{"compound": "ordered CoSi0.75Ge1.25", "space_group": "#215", "method": "DFT-LDA", "enthalpy of formation [eV/atom]": -0.35}
{"compound": "LaMnSi2", "space_group": "Cmcm", "lab value": "a = 4.191, b = 17.68, c = 4.073 Å (293 K, diffraction, on the paper's own axes)", "method": "r2SCAN meta-GGA", "unit cell dimension a [Å]": 4.282, "lattice parameter b [Å]": 17.68, "c lattice constant [Å]": 4.166, "density ρ [g/cm^3]": 5.265, "average nearest-neighbor distance ⟨d_NN⟩ [Å]": 2.640}
{"compound": "ordered In0.5Al0.5Zn", "space_group": "#123", "method": "HSE06 hybrid DFT", "electronic DOS in a window of about ±0.2 eV centered on the Fermi energy [states/eV per atom]": 0.302}
{"compound": "MgHfRuPt", "space_group": "F-43m", "method": "HSE06 hybrid DFT", "remark": "without LO-TO splitting", "highest phonon wavenumber at q = 0 (without LO–TO splitting) [cm^-1]": 303}
{"compound": "Zr2MoC2N", "space_group": "#164", "method": "PET-OMAD-S (machine-learned potential)", "V/N [Å^3/atom]": 11.5}
{"compound": "Ga4AlAs2P3", "space_group": "#44", "method": "PET-OMat-S (machine-learned potential)", "V/N [Å^3/atom]": 21.9}
{"compound": "Mg3CdZn2S6", "space_group": "#156", "method": "GGA-PBEsol", "static k value": 8.0}
{"compound": "Fr2BaSrF6", "space_group": "#225", "method": "r2SCAN meta-GGA", "remark": "without LO-TO splitting", "highest phonon wavenumber at q = 0 (without LO–TO splitting) [cm^-1]": 430}
{"compound": "CaF2-type CoSi2", "lab value": "resistivity = 15 μΩ cm (fluorite, 298 K, approximate)", "method": "r2SCAN meta-GGA", "electron-phonon resistivity at 300 K [uOhm cm]": 9.0}
{"compound": "WRuNi2", "space_group": "#139", "method": "DFT-LDA", "V/N [Å^3/atom]": 12.1}
{"compound": "SrAuZnGa2", "space_group": "#119", "method": "HSE06 hybrid DFT", "enthalpy of formation [eV/atom]": -0.47}
{"compound": "Tl2CaF4", "space_group": "#139", "method": "r2SCAN meta-GGA", "hole effective mass (harmonic mean over directions) [m_0]": 1.872}
{"compound": "LaRu2SiAs", "space_group": "#107", "method": "r2SCAN meta-GGA", "unit cell dimension a [Å]": 4.221, "c lattice constant [Å]": 10.22, "density ρ [g/cm^3]": 8.102, "average nearest-neighbor distance ⟨d_NN⟩ [Å]": 2.563}
{"compound": "GaAl4PSb4", "space_group": "R3m", "method": "HSE06 hybrid DFT", "calculated E_g^dir [eV]": 0.781}
{"compound": "Cu3NiAl8", "space_group": "Pm-3m", "method": "GGA-PBEsol", "bulk modulus K [GPa]": 108}
{"compound": "CsLaTeSe", "space_group": "R3m", "method": "GGA-PBEsol", "effective mass of electrons [m_0]": 0.65}